DFT results

PH4Br (P4/nmm, No. 129), neutral native hydrogen interstitial (H_i), 48-atom supercell
functional: GW (G0W0 from r²SCAN)
theoretical maximum gap around the Fermi energy: 3.414 eV
theoretical gap between the highest occupied and lowest unoccupied levels: 3.414 eV

NaSrAs (F-43m, No. 216)
functional: revTPSS
remark: doubtful
direction-averaged hole mass m_h (harmonic mean): 1.172 m_0

MnC6N6H8O2 (C2/m), neutral H vacancy (site 3 of 3), 46-atom cell, from the pure elements
functional: optB88-vdW
remark: doubtful: it includes the strain energy of another functional's geometry
formation energy: 2.16 eV

MgZn2Sn5O8 (Pmm2, No. 25)
functional: r²SCAN+rVV10
atomic volume: 16.5 Å³ per atom

Ga2SeS (R3m)
functional: DFT-LDA
remark: doubtful
m_e*: 0.34 m_0

L12 Ni3Fe (Pm-3m), Mo substituting for Fe, 25% Mo
functional: PBEsol+DMFT
maximum long-time d-shell magnetic moment in the paramagnetic phase: 2.599 μB
highest instantaneous on-site magnetic moment of the d electrons: 2.787 μB

ScTiTaO6 (P42nm), (100) surface, 7.1 Å film
functional: GGA-PBEsol
theoretical band-gap energy: 2.69 eV

Al3GaN4 (I-42m, No. 121)
functional: r²SCAN
theoretical band-gap energy: 3.98 eV
measured: Al0.75Ga0.25N (alloy, wurtzite, P63mc): band gap = 5.25 eV (film, 300 K, deep-UV photoluminescence)

CdZn4S2Se3 (R3m, No. 160)
functional: GGA-PBEsol
lowest zone-center optical phonon frequency (negative if imaginary): 32.96 1/cm

NaGdSe2 (R-3m, No. 166), (11-20) surface, thickness t = 6.2 Å
functional: HSEsol
theoretical band-gap energy: 1.86 eV

Nb3VO10 (P1, No. 1)
functional: LC-ωPBE
remark: doubtful: it includes the strain energy of another functional's geometry
enthalpy of mixing ΔH_mix from the C2/m end members Nb2O5 and V2O5: 29.16 meV/atom

CdHg2Te3 (I-4m2, No. 119), mercury-site gallium (GaHg), substitution level 1/10
functional: HSE
theoretical maximum gap around the Fermi energy: 0.332 eV
theoretical gap between the highest occupied and lowest unoccupied levels: 0.000 eV

YTiIr2Al (I-4m2, No. 119), (100) surface, thickness t = 8.0 Å
functional: r²SCAN
mean density of states in a window of roughly ±0.2 eV centred on E_F: 0.776 states/eV per atom

WCuAl (P3112), (0001) surface, 10.6 Å film
functional: BLYP
remark: doubtful: it includes the strain energy of another functional's geometry
surface energy: 0.91 J/m²

MnRuIrGe (F-43m, No. 216)
functional: PET-OMat-S (machine-learned potential)
formation energy from the elements: -0.25 eV/atom

scheelite-type LuVO4 (I41/a, No. 88), lutetium-site strontium (Sr_Lu), substitution level 1/4
functional: WC
net μ_spin per cell: 0.996 μB
max. atomic spin moment m_s: 0.149 μB

beta-B2O3, (010) surface, thickness t = 6.9 Å
functional: r²SCAN
electron affinity (EA): 0.97 eV

ZrMoO4 (I41/amd, No. 141), (110) surface, thickness t = 7.0 Å
functional: HISS
max. atomic spin moment m_s: 1.380 μB

Sc4SiS3 (I4/mmm)
functional: GGA-PBEsol
mean density of states in a window of roughly ±0.4 eV centred on E_F: 0.364 states/eV per atom

TaCo (Cmcm, No. 63), (010) surface, thickness t = 12.4 Å
functional: GGA-PBEsol
WF: 3.96 eV

CuSbTe (Pnma, No. 62), (100) surface, thickness t = 12.8 Å
functional: MACE-MPA-0 (machine-learned potential)
surface energy: 0.24 J/m²

Cs2IrOCl5 (Cmcm, No. 63), oxygen-site nitrogen (NO), substitution level 1/4
functional: GW (G0W0 from r²SCAN)
theoretical gap between the highest occupied and lowest unoccupied levels: 2.678 eV

Mn6Co5Pt (Immm, No. 71), (001) surface, thickness t = 12.1 Å
functional: HSE
remark: doubtful: the cells may be in different spin or electronic states, so their differences needn't come from the stated change
WF: 4.02 eV

MnFe2Ni9 (Cmmm)
functional: r²SCAN
formation energy from the elements: -0.16 eV/atom

CaB2F8 (C2/m, No. 12)
functional: SOGGA
theoretical band-gap energy: 7.91 eV

W4MoSi10 (C2/m), (100) surface, 8.3 Å film
functional: MACE-MPA-0 (machine-learned potential)
surface energy: 2.32 J/m²

IrZn2Ge (P63/mmc, No. 194), (0001) surface, thickness t = 4.1 Å
functional: HSE
remark: doubtful: it includes the strain energy of another functional's geometry
surface energy: 1.26 J/m²

GaBAs2 (P3m1, No. 156), gallium-site cadmium (CdGa), substitution level 1/9
functional: HSE
theoretical gap between the highest occupied and lowest unoccupied levels: 0.000 eV

Pd2Au3Sn2 (C2/m), (010) surface, 8.7 Å film
functional: GGA-PBEsol
mean NN distance: 2.720 Å
extent of the slab's atomic coordinates along the surface normal: 6.861 Å
smallest interatomic separation: 2.615 Å

ZrRhCuIn (F-43m)
functional: r²SCAN+D3(BJ)
formation energy from the elements: -0.53 eV/atom

Zn3TaNb2F18 (Immm, No. 71)
functional: GGA-PBEsol
formation energy from the elements: -2.68 eV/atom

Sc3NiGa3Ge2 (P-62m, No. 189), (10-10) surface, thickness t = 22.9 Å
functional: GGA-PBEsol
mean density of states in a window of roughly ±0.2 eV centred on E_F: 0.448 states/eV per atom